Computed values

| formula | symmetry | system | theory | remark | result | lab value |
|---|---|---|---|---|---|---|
| Ta2W2Mo | R-3m | vanadium substituting for tungsten, 1-in-14 replacement | PBEsol | - | electronic DOS in a window of about ±0.4 eV centered on the Fermi energy 0.599 states/eV per atom | - |
| RuNi3Ge2 | Pmc2_1 | - | PBEsol | - | electronic DOS in a window of about ±0.4 eV centered on the Fermi energy 0.631 states/eV per atom | - |
| Fe3CoPd4Mn4Ni4 | P2/m | - | HSE06 | doubtful: it includes the strain energy of another functional's geometry | formation enthalpy 0.02 eV/atom | - |
| Na2ZnPH | P21/m | (100) surface, 12.0 Å film | r2SCAN | - | ionization potential (IP) 2.24 eV | - |
| Hf2SnS5Se | Cm | - | r2SCAN+D3(BJ) | doubtful | m_h* (harmonic average over directions) 0.514 mₑ | - |
| Na3VBr6(1 0 0) | C2 | film thickness 6.7 Å | PBEsol | - | net magnetic moment μ 0.20 μB/atom | - |
| Sr2Ag2In(1 0 0) | P4/mbm | film thickness 8.1 Å | r2SCAN | - | average nearest-neighbour interatomic distance 3.005 angstrom; height difference between the highest and lowest nuclei in the film 6.726 angstrom; minimum distance between any two atoms 2.815 angstrom | - |
| Au4Cu | I4/mmm | V_Au^{×} center (next to 12 Au), 25-site supercell, μ_Au at the Au-rich limit | r2SCAN+SOC | doubtful: it includes the strain energy of another functional's geometry | formation enthalpy 0.50 eV | - |
| Zr3Pd5(1 1 0) | P4/mmm | film thickness 7.3 Å | PBEsol | - | electronic DOS in a window of about ±0.2 eV centered on the Fermi energy 0.674 states/eV per atom | - |
| YPd5Al | P4/mmm | Ag_Pd center (12-fold site), 1-in-20 replacement | AM05 | - | electronic DOS in a window of about ±0.4 eV centered on the Fermi energy 0.310 states/eV per atom | - |
| triclinic BiTaO4 | - | Ge_Ta center (site 1 of 2), 1-in-4 replacement | r2SCAN | - | theoretical largest energy gap near the Fermi level 3.075 eV; theoretical energy gap between occupied and unoccupied states 0.172 eV | undoped BiTaO4 (P-1): band gap 3.06 eV (powder, UV-vis diffuse reflectance) |
| RhNi5In3Sn3 | Pmm2 | Sb substituting for Sn (next to 3 In, 4 Ni and 2 Rh), 1 in 6 | r2SCAN | - | electronic DOS in a window of about ±0.4 eV centered on the Fermi energy 0.491 states/eV per atom | - |
| TaCr3Al2C2 | P3m1 | V_C^{×} center (next to 3 Cr and 3 Ta), simulation box of 32 atoms | r2SCAN+rVV10 | - | electronic DOS in a window of about ±0.4 eV centered on the Fermi energy 0.613 states/eV per atom | - |
| NbSn3S8 | P3m1 | Sb_S center (site 3 of 8), 1-in-24 replacement | BEEF-vdW | - | electronic DOS in a window of about ±0.4 eV centered on the Fermi energy 0.314 states/eV per atom | - |
| Co5Pd(11-20) | P-3m1 | film thickness 7.6 Å | HSE06 | doubtful: the cells may be in different spin or electronic states, so their differences needn't come from the stated change | electronic DOS in a window of about ±0.2 eV centered on the Fermi energy 0.190 states/eV per atom; spin polarisation in the vicinity of the Fermi level 19.19 %; largest local magnetic moment (spin contribution) 2.311 μ_B | - |
| Pd4Bi3(1 0 1) | I4/mmm | film thickness 3.5 Å | PBEsol | - | average nearest-neighbour interatomic distance 2.706 angstrom; height difference between the highest and lowest nuclei in the film 2.293 angstrom; minimum distance between any two atoms 2.700 angstrom | - |